First-principles data

crystal & symmetry & method & average volume per atom [A^3/atom] & experimental value \\
\hline
FeSc3O & Pm-3m, No. 221 & PET-OMat-S (machine-learned potential) & 17.4 & - \\
xenotime-type lutetium orthophosphate & - & PBEsol & 11.5 & volume 11.45 Å³/atom (diffraction) \\